First-principles data

| Crystal | Space group | Case | lab value | Method | Remark | Result |
|---|---|---|---|---|---|---|
| Sn3V2S6Se4 | P3m1, trigonal | - | - | r2SCAN+D3(BJ) | - | net moment 0.14 μB per atom |
| C12H10Cl2HgN2O4 | P-1 | - | - | HSE12 | - | calculated band gap 3.85 eV |
| niobium phosphide NbP2 | C2/m, monoclinic | +3% biaxial strain in the (001) plane, other dimensions held | - | optB88-vdW | - | calculated band gap 0.00 eV |
| lead zirconium fluoride PbZrF6 | Cmme, orthorhombic | - | - | optB88-vdW | doubtful | mean electron mass 2.34 electron masses |
| Co2HfSi2 | I4/mmm | - | - | HSE06 hybrid DFT | - | calculated band gap 0.00 eV |
| Hf4Mo | R-3m | - | - | WC | - | volume 20.0 Å³ per atom |
| La4Pd3Rh intermetallic | P-1, triclinic | - | - | HISS | - | calculated band gap 0.00 eV |
| Sc2SrS3O | Cmc21, orthorhombic | +2.25% biaxial strain in the (001) plane | - | HSE06 hybrid DFT | - | calculated band gap 2.24 eV |
| Fe2Pt2Ni3 intermetallic | Cmmm, orthorhombic | - | - | DFT (PBEsol) | - | volume 12.2 Å³ per atom |
| sodium silver hafnium sulfide NaAg3HfS4 | P-43m, cubic | - | - | r2SCAN meta-GGA | - | hole mass (harmonic mean over directions) 0.765 m_e; shear modulus (Hill average) 12.61 GPa; Young's modulus (Hill average) 33.73 GPa; elastic constant C11 61.99 GPa; elastic constant C12 20.86 GPa |
| Al3In4P4As3 | R3m, rhombohedral | - | - | DFT (PBEsol) | - | mean electron mass 0.08 electron masses |
| Sn8S4SeTe3 | C2/m, monoclinic | -1% uniaxial strain along [001] | - | HSE06 hybrid DFT | - | calculated band gap 0.00 eV |
| Ag7Au2Sn3 intermetallic | P3m1, trigonal | - | - | DFT (PBEsol) | - | energy of formation 0.06 eV per atom |
| rutile-type PdF2 | P42/mnm, tetragonal | started as rutile | volume 13.87 Å³/atom (diffraction) | r2SCAN meta-GGA | - | volume 13.5 Å³ per atom |
| lithium indium lead oxide LiInPb2O6 | P-31m, trigonal | on the lattice of LiGaPb2O6 | - | LAK | - | calculated smallest direct gap 1.063 eV |
| Ta3Ir4Ti intermetallic | P4/mmm, tetragonal | - | - | DFT (PBEsol) | - | energy of formation -0.66 eV per atom |
| TlNO2 | P3121, trigonal | - | - | SG4 | - | calculated band gap 1.40 eV |
| Fe3Co3Pt2 intermetallic | Fmmm, orthorhombic | -2.25% biaxial strain in the (010) plane | - | DFT (PBEsol) | - | longest distance from Fe to its first shell of neighbours 2.584 Å; strain normal to the (010) plane 2.662 % |
| hafnium tin platinum selenide HfSnPtSe6 | P3m1, trigonal | - | - | r2SCAN+D3(BJ) | - | calculated band gap 0.35 eV |
| K2CdTiO4 | I-4 | - | - | r2SCAN meta-GGA | - | elastic constant C33 38.45 GPa; elastic constant C44 21.79 GPa; Poisson's ratio (Hill average) 0.371; longitudinal speed of sound in a polycrystal 4.170 km/s; transverse speed of sound in a polycrystal 1.889 km/s; elastic Debye temperature 245.0 K |
| TaMoSi2C4 | P3m1 | - | - | vdW-DF3-opt1 | - | volume 11.8 Å³ per atom |
| Co2Ag3 intermetallic | R-3m, rhombohedral | - | - | SevenNet-l3i5 (machine-learned potential) | - | volume 15.2 Å³ per atom |
| AlYGeO5 | Pbam, orthorhombic | +3.38% shear strain between [100] and [001] | - | HSE06 hybrid DFT | - | calculated smallest direct gap 5.903 eV |
| Ru3Ir4Co intermetallic | Amm2, orthorhombic | +1.5% uniaxial strain along [100] | - | r2SCAN meta-GGA | - | longest distance from Co to its first shell of neighbours 2.680 Å; mean transverse strain -0.424 % |
| potassium iron hafnium oxide KFeHf2O6 | Amm2, orthorhombic | - | - | r2SCAN meta-GGA | not the ground state | energy of formation -2.82 eV per atom |
| titanium niobium antimonide Ti2NbSb | Ama2, orthorhombic | -1.5% biaxial strain in the (001) plane | - | HSE06 hybrid DFT | - | calculated band gap 0.00 eV |
| rhombohedral perovskite AlLaO3 | - | - | volume 11.05 Å³/atom (diffraction) | PBEsol+D3 | - | volume 10.7 Å³ per atom |
| indium gallium aluminum phosphide InGa2Al3P6 | R3, rhombohedral | - | - | MS1 | - | mean electron mass 0.31 electron masses |
| europium cobalt rhodium phosphide EuCoRh4P2 | Immm, orthorhombic | - | - | PET-OMat-S (machine-learned potential) | - | energy of formation -0.72 eV per atom |
| ordered BCl1.5I1.5 | P-6, hexagonal | at 1.5 GPa | - | B3LYP | - | calculated smallest direct gap 3.983 eV |
| Rb2CdGeSe4 | I-4 | +3% shear strain between [100] and [001] | - | SOGGA11 | - | hole mass (harmonic mean over directions) 1.518 m_e |
| PtAu15 intermetallic | P-6m2, hexagonal | - | - | DFT-LDA | - | calculated band gap 0.00 eV |